Simulation summary

According to DFT (PBE), Sc6CoSn2 (P-62m, no. 189) has a net spin moment of 0.00 Bohr magnetons per atom.
At the r2SCAN meta-GGA level, ScPtGe (P6_3/mmc, no. 194) shows a volume of 17.3 Å³ per atom.
At the r²SCAN0 level, Ga2(SO4)F4 (I222, no. 23) shows a calculated smallest valence-to-conduction band separation at the same k-point of 7.58 eV, a ρ_calc of 4.39 g/cm^3 and a decomposition energy (negative if stable) of 82 meV/atom.
At the r2SCAN meta-GGA level, FeZrO3F2 (C2/c, no. 15) shows a volume of 12.2 Å³ per atom.
Measurements on BaZn2P2 (I4/mmm) find a volume of 21.37 Å³/atom (diffraction). At the r²SCAN+rVV10 level, BaZn2P2 (I4/mmm) shows a volume of 20.9 Å³ per atom.
At the r2SCAN meta-GGA level, GdPtIn2 (Cmcm) shows an E_form of -0.86 eV per atom.
At the the RPA on the volume (on PBEsol's orbitals) level, Cs3Cd2F7 (I4/mmm) shows a RPA equilibrium volume of 19.72 Å³ per atom.
At the HSE06 hybrid DFT level, RaSrSn (Pnma, no. 62) shows a calculated smallest valence-to-conduction band separation at the same k-point of 0.45 eV.
At the HSE06 hybrid DFT level, PdPtF8 (C2, no. 5) shows a calculated Eg of 2.31 eV.
According to r2SCAN meta-GGA, Fe2Co2Si (R-3m, no. 166) has a net spin moment of 1.66 Bohr magnetons per atom.
According to DFT (PBE), PdIrF8 (Imm2) has a volume of 14.4 Å³ per atom.
According to r²SCAN+rVV10, V2ReO6Cl2 (P-3m1, no. 164) has a volume of 15.9 Å³ per atom.
According to r²SCAN+U, Cs2CrTiCl6 (C2/m, no. 12) has an E_form of -1.94 eV per atom.
According to r²SCAN+U, FePdF6 (C2/c, no. 15) has a ρ_calc of 3.16 g/cm^3 and a decomposition energy (negative if stable) of 63 meV/atom.
At the r2SCAN meta-GGA level, Sm2ZnSb4 (P-4m2, no. 115) shows a ρ_calc of 7.46 g/cm^3 and an electronic density of states at the Fermi level N(EF) of 0.321 per eV per atom.
According to r2SCAN meta-GGA, NaMgPtH6 (F-43m, no. 216) has a volume of 8.8 Å³ per atom.
According to r2SCAN meta-GGA, Ra2TiTcO6 (Amm2, no. 38) has a volume of 13.6 Å³ per atom.
At the HSE06 hybrid DFT level, Li5CuSbAs (Pmma, no. 51) shows a calculated smallest valence-to-conduction band separation at the same k-point of 1.43 eV.
At the the RPA on formation and cohesion (on PBEsol's orbitals) level, Au3In (Pmmn, no. 59) shows a cohesive energy E_coh from ACFDT-RPA of 3.15 eV per atom.
According to DFT (PBE), RhPd3 (Pm-3m, no. 221) has a volume of 15.0 Å³ per atom.
At the r²SCAN+D4 level, C10H10O4S2 (P-1, no. 2) shows a net spin moment of 0.00 Bohr magnetons per atom.
At the DFT (PBE) level, ZrPt (P63/mmc) shows a ρ_calc of 11.37 g/cm^3, a decomposition energy (negative if stable) of 219 meV/atom, a crystal binding energy relative to isolated atoms of 6.75 eV per atom and an electronic density of states at the Fermi level N(EF) of 0.80 per eV per atom.
According to r²SCAN+U+rVV10, KMoOCl4 (P4) has a ρ_calc of 2.75 g/cm^3 and a decomposition energy (negative if stable) of 27 meV/atom.
At the optB86b-vdW level, Na2HoScO4 (R-3m, no. 166) shows a volume of 12.7 Å³ per atom.
At the r2SCAN meta-GGA level, NaSiB3 (R-3m, no. 166) shows an incompressibility of 112 GPa.
According to r2SCAN meta-GGA, KAuF4 (Cc) has an E_form of -1.92 eV per atom.
At the r2SCAN meta-GGA level, GdCoGa (Pnma, no. 62) shows an E_form of -0.35 eV per atom.
At the r2SCAN meta-GGA level, WRu2Zn (Fm-3m) shows a ρ_calc of 13.36 g/cm^3, a crystal binding energy relative to isolated atoms of 5.68 eV per atom and an electronic density of states at the Fermi level N(EF) of 0.11 per eV per atom.
At the r2SCAN meta-GGA level, KAlSeCl2 (Ima2, no. 46) shows an E_form of -1.72 eV per atom.
At the r2SCAN meta-GGA level, NaAl(CO3)2 (R-3, no. 148) shows a net spin moment of 0.00 Bohr magnetons per atom.
According to r²SCAN+U, Li2CoCrO4 (R-3m, no. 166) has an E_form of -2.02 eV per atom.
At the r2SCAN meta-GGA level, MgMnFeAs2 (P-4m2, no. 115) shows an E_form of -0.36 eV per atom.